Calculated properties

[r²SCAN+rVV10] Sr₄SbSe₂Cl [I4/mmm]: me* (DOS) = 0.77 mₑ, conduction band effective density of states Nc at room temperature = 1.7e+19 cm⁻³, energy separation to the next conduction band = 0.00 eV, mh* = 0.49 mₑ, mh* (DOS) = 0.80 mₑ, effective density of states in the valence band at room temperature = 1.8e+19 cm⁻³
[r²SCAN+U] Na2PbNpI8 [P2/m]: Np spin moment magnitude (with SOC) = 3.05 Bohr magnetons
[r²SCAN+rVV10] Y₂OTe₂ [C2/m]: mean atoms-in-molecules (AIM) charge on Y = 1.97 e, mean atoms-in-molecules (AIM) charge on O = -1.45 e, mean atoms-in-molecules (AIM) charge on Te = -1.24 e
[r2SCAN] RaZnAm2O5 [I4/mcm]: mean atoms-in-molecules (AIM) charge on Ra = 1.58 e, mean atoms-in-molecules (AIM) charge on Zn = 1.20 e, mean atoms-in-molecules (AIM) charge on Am = 2.00 e, mean atoms-in-molecules (AIM) charge on O = -1.36 e
[r²SCAN+rVV10 shifted to the HSE06 gap] Cs₅CuO₂Se [P4/mmm]: calculated E_onset − Eg = 0.58 eV, photon energy hν at the 10 per micron onset of direct absorption = 3.80 eV, linear absorption coefficient (direct transitions, 589 nm) = 0.00 per μm, ideal solar cell efficiency η (thickness L = 0.5 μm, direct absorption) = 3.8 %
[r²SCAN+rVV10] Ti₂VS₆ [P1̄]: elastic constant C24 = 11.5 GPa, elastic constant C25 = 5.9 GPa, elastic constant C26 = -19.8 GPa, elastic constant C34 = 8.9 GPa, elastic constant C35 = 30.4 GPa, elastic constant C36 = 1.5 GPa
[r2SCAN] Sr₂H₂S [P3̄m1]: electron effective mass in the ab plane = 0.68 mₑ, conduction-band effective mass along c = 0.56 mₑ
[r2SCAN] CaRuIrB₂ [I4̄m2]: absolute value of the nuclear quadrupole coupling constant of ruthenium = 151 MHz, highest zero-field quadrupole resonance frequency of the Ru nuclei = 45.2 MHz, electric field gradient Vzz at B = 1.89 ×10²¹ V/m², η of the EFG at B = 0.02, absolute value of the nuclear quadrupole coupling constant of boron = 1.85 MHz, highest zero-field quadrupole resonance frequency of the B nuclei = 0.926 MHz
[r²SCAN+U+rVV10] Ca₂MnO₃Cl [P4/nmm]: electron effective mass in the ab plane = 0.83 mₑ
[r2SCAN] Ba3MgZn2 [P4/mmm]: elastic constant C11 = 34.6 GPa, elastic constant C12 = 12.0 GPa, elastic constant C13 = 14.3 GPa, elastic constant C33 = 32.3 GPa, elastic constant C44 = 17.7 GPa, elastic constant C66 = 17.2 GPa
[r2SCAN] Cu₂P₇ [C2/m]: me* (DOS) = 1.1 mₑ, conduction band effective density of states Nc at room temperature = 2.8e+19 cm⁻³, energy separation to the next conduction band = 0.16 eV, mh* = 0.58 mₑ, mh* (DOS) = 0.57 mₑ, effective density of states in the valence band at room temperature = 1.1e+19 cm⁻³
[r2SCAN] Ti11Co4Pt9 [P2/m]: Ti 3d orbital occupancy per atom = 2.9, band center ε_3d − EF of occupied Ti states = -2.34 eV, Co 3d orbital occupancy per atom = 7.9, band center ε_3d − EF of occupied Co states = -2.13 eV, Pt 5d orbital occupancy per atom = 8.9, band center ε_5d − EF of occupied Pt states = -4.09 eV
[r2SCAN] half-Heusler NbCoSb: average volume per atom = 17.5 Å³/atom
[r²SCAN+rVV10 shifted to the HSE06 gap] C10H20O2Si [P-1]: refractive index in the long-wavelength limit = 1.61, optical permittivity ε_opt = 2.59, optical constant n at 589 nm = 1.62, static electronic birefringence = 0.018, double refraction for 589 nm light = 0.019, Abbe's number = 67
[r²SCAN+rVV10] CaSn₂Se₃ [P3̄m1]: electron effective mass in the ab plane = 0.19 mₑ, conduction-band effective mass along c = 0.33 mₑ
[r²SCAN+rVV10] β-HgO₂: average volume per atom = 14.5 Å³/atom [observed: volume = 14.62 Å³/atom (diffraction)]